{"compound": "InZr2Hf2", "space_group": "P21/m", "method": "r²SCAN", "crystallographic density Dx [g/cm³]": 9.71, "energy relative to competing phases [meV atom⁻¹]": 45, "cohesive energy [eV per atom]": 5.46, "DOS(EF) [per eV per atom]": 0.91}
{"compound": "AuCsO2", "space_group": "Cmcm", "method": "DD-r2SCANH with spin-orbit coupling", "excess of the smallest direct bandgap over the fundamental bandgap at the DD-r2SCANH level [eV]": 0.35}
{"compound": "pyrochlore Lu2Ti2O7", "space_group": "Fd-3m", "method": "r²SCAN", "crystallographic density Dx [g/cm³]": 7.41, "energy relative to competing phases [meV atom⁻¹]": 19, "cohesive energy [eV per atom]": 7.04, "measured": "density = 7.29 g/cm³"}
{"compound": "BaGe2", "space_group": "P4332", "method": "r²SCAN", "ΔEf [eV per atom]": -0.6}
{"compound": "Tl2AgFeF6", "space_group": "Fm-3m", "method": "r²SCAN", "crystallographic density Dx [g/cm³]": 7.05, "energy relative to competing phases [meV atom⁻¹]": -34, "cohesive energy [eV per atom]": 3.80}
{"compound": "GdCs5TeSe3", "space_group": "Pmn21", "method": "GGA-PBE", "ΔEf [eV per atom]": -1.3}
{"compound": "CdCa2Sb2", "space_group": "Pnma", "method": "GGA-PBE", "V/N [Å3/atom]": 30, "measured": "volume = 29.25 Å³/atom (120 K, diffraction)"}
{"compound": "La2NCl3", "space_group": "Ibam", "method": "GGA-PBE", "magnetic moment per atom [Bohr magnetons per atom]": 0.0}
{"compound": "calcite-type AlBO3", "space_group": "R-3c", "method": "AFQMC on the volume (with the RPA's size correction and r2SCAN's curve)", "equilibrium volume V0 from auxiliary-field QMC [Å3/atom]": 7.94, "bulk modulus K calculated with AFQMC [GPa]": 219, "measured": "volume = 7.91 Å³/atom (diffraction), bulk modulus = 207.2 GPa (synchrotron powder XRD in a diamond anvil cell at room temperature)"}
{"compound": "RbReN3Cl5", "space_group": "Immm", "method": "r2SCAN+rVV10", "ΔEf [eV per atom]": -1.0}
{"compound": "BiLi3S4", "space_group": "I-42m", "method": "HSE06", "magnetic moment per atom [Bohr magnetons per atom]": 0.0}
{"compound": "VCrRb2F6", "space_group": "P4/mmm", "method": "r2SCAN+U", "V/N [Å3/atom]": 15}